Compound; Symmetry; Case; Theory; Remark; Heat of formation [eV atom⁻¹]; experiment
Ag3HBr2; P-3m1; -; SevenNet-0 (machine-learned potential); -; -0.06; -
InScO3; I4/mcm; -; DFT (PBE); doubtful: it includes the strain energy of another functional's geometry; -1.92; -
Zn4Mg3O7; R3m; -; DFT (PBE); -; -1.95; -
Cu2HfYSi4; P4mm; -; PET-MAD-S 1.6 (machine-learned potential); -; -0.46; -
PbTi2HfO6; P4/mmm; -; DFT (PBEsol); -; -2.47; -
AuRbSe; Cmcm; -; DFT (PBE); -; -0.76; -
Cd5SeTe4; C2/m; -; revPBE; -; -0.31; -
Cd2ZnF2Br4; Pmmm; -; DFT (r2SCAN); -; -1.43; -
Hg3S2Te; P3m1; -; SevenNet-0 (machine-learned potential); -; -0.13; -
SrTiO3; P4mm; -; DFT (PBEsol); -; -3.28; SrTiO3 (Pm-3m): formation enthalpy -400.9 kcal/mol (298 K)
SnSiO4; P2_12_12; -; DFT (PBEsol); -; -2.14; -
Co2Pd2Si3Ge; Pm; -; PET-OMat-S (machine-learned potential); -; -0.42; -
Ti2SnPbO6; P4/mmm; -; DFT (r2SCAN); -; -2.48; -
Na3B2Ta2NbO12; Amm2; -; DFT (PBEsol); -; -2.60; -
Hg3Rb5; P3m1; -; DFT (PBEsol); doubtful: it includes the strain energy of another functional's geometry; -0.07; -
PbSnSi2Ge4; I-4; -; PET-OMat-S (machine-learned potential); -; 0.11; -
cubic TiPbO3; Pm-3m; started as Pm-3m; DFT (LDA); -; -2.57; TiPbO3 (macedonite, P4mm): formation enthalpy -1198.7 kJ/mol (298.15 K)
CuSiO3; R32; -; DFT (PBEsol); -; -1.76; -
ZrLaNO2; Pmma; -; MACE-MPA-0 (machine-learned potential); -; -2.71; -
Ga4Al3N3As4; R3m; -; DFT (PBE); -; -0.23; -
PbHgMo4; C2/m; -; DFT (PBEsol); -; 0.38; -
CsCl-type ZnLa; -; -; rSCAN; -; -0.32; formation enthalpy -60 kJ/mol (give or take 0.053, at 298 K, by solution calorimetry in tin)
B1 InSe; -; -; DFT (r2SCAN); doubtful: it includes the strain energy of another functional's geometry; -0.54; InSe (phase not stated): formation enthalpy -120 kJ/mol
Ti3WO8; C2/m; -; TPSS; doubtful: it includes the strain energy of another functional's geometry; -2.73; -